Calculated properties

At the rev-vdW-DF2 level, Pt₂VTe₆ (#164) shows a volume of 25.5 Å³ per atom. At the PET-MAD-S 1.6+D3(BJ) (machine-learned potential) level, SnZnCu₂SSe₃ (#1) (uniaxially strained by -0.5% along [001]) shows a volume of 21.9 Å³ per atom. At the HSE03 level, NiV₃TiZr (#160) shows a volume of 14.8 Å³ per atom. At the HSE06 level, SnInPtCa (#36) (2 GPa) shows a volume of 22.0 Å³ per atom. According to CHGNet 0.3.0 (machine-learned potential), HMnOI (#26) (-3% (010) biaxial strain) has a volume of 17.8 Å³ per atom. According to HSE06, CdLa2MnO6 (R-3) has a volume of 12.9 Å³ per atom. At the r²SCAN level, CdTi₂ (#194) shows a volume of 18.5 Å³ per atom. Experiment gives CdTi2 (I4/mmm) a volume of 18.36 Å³/atom (diffraction). According to MACE-MPA-0+D3(BJ) (machine-learned potential), TeO₂ (#46) has a volume of 16.5 Å³ per atom. Experimentally, TeO2 (P41212) has a volume of 14.70 Å³/atom (diffraction). At the HSE06 level, MnCo₂La₆ (#162) shows a volume of 31.0 Å³ per atom. According to PET-OMat-S (machine-learned potential), Be12Ta (I4/mmm) has a volume of 8.6 Å³ per atom. According to r²SCAN, CaSrPb₂S₄ (#10) has a volume of 26.2 Å³ per atom. At the LDA level, zincblende GaN (#216) shows a volume of 11.5 Å³ per atom. Experimentally, GaN (P63mc) has a volume of 11.52 Å³/atom (diffraction). At the r²SCAN level, Pb₃Ba (#166) (-0.8% (0001) biaxial strain) shows a volume of 33.8 Å³ per atom. According to LDA+U, Cs2FeBrF6 (I4/mmm) (no spin) (remark: doubtful: the cells may differ in a second way, such as a distortion that only some of them made, so their differences needn't come from the stated change) has a volume of 17.3 Å³ per atom. According to PBEsol, SnZn₂Rh₄Fe (#123) has a volume of 13.9 Å³ per atom. At the r2SCAN+D3(BJ)-ATM level, C₁₈H₄Cl₄As₄S₄ (#2) (1 GPa) shows a volume of 15.0 Å³ per atom. According to vdW-DF3-opt2, AlBiO₃ (#160) has a volume of 11.3 Å³ per atom. According to rigid-ion Morse (force field), rocksalt CaO (#225) has a volume of 13.6 Å³ per atom. Experimentally, it has a volume of 13.94 Å³/atom (298 K, diffraction). According to r2SCAN+rVV10, WPtS₄ (#12) has a volume of 19.1 Å³ per atom. At the vdW-DF3-opt2 level, C₂H₃P (#36) (4.5 GPa) shows a volume of 9.8 Å³ per atom. At the PBEsol level, Ba2MgAgAl4 (C2/m) (+1.6% uniaxial strain along [010]) shows a volume of 27.6 Å³ per atom. At the MACE-MPA-0 (machine-learned potential) level, hexagonal LiIO₃ (uniaxially strained by +2% along [0001]) shows a volume of 14.1 Å³ per atom. When unstrained LiIO3 (P63) is measured, the volume is 13.44 Å³/atom (diffraction). According to SevenNet-l3i5 (machine-learned potential), Nb₆W (#139) has a volume of 18.0 Å³ per atom. According to MEAM (force field), Cu₃Pt (#129) (-1.2% (001) biaxial strain) has a volume of 12.7 Å³ per atom. At the SG4 level, La4Ir3Zn (Pmm2) (+1.5% uniaxial strain along [100]) shows a volume of 23.8 Å³ per atom. At the PET-OMAD-S (machine-learned potential) level, Sn₄Au₂La₃ (#12) shows a volume of 26.9 Å³ per atom. At the PBEsol level, WMnPb₂O₆ (#225) shows a volume of 12.7 Å³ per atom. According to MACE-MPA-0 (machine-learned potential), Al₁₂PtCu (#148) has a volume of 15.7 Å³ per atom. According to rev-vdW-DF2, Sn₃Nb₂S₃Se₇ (#156) has a volume of 23.5 Å³ per atom. According to PET-OMAD-S (machine-learned potential), HgPb₄S₅ (#79) has a volume of 24.7 Å³ per atom. At the PET-OMat-S (machine-learned potential) level, Ti5Pt4NiGe5 (R3m) (at 1.5 GPa) shows a volume of 17.2 Å³ per atom. According to r²SCAN, TaVS₄ (#13) has a volume of 18.3 Å³ per atom.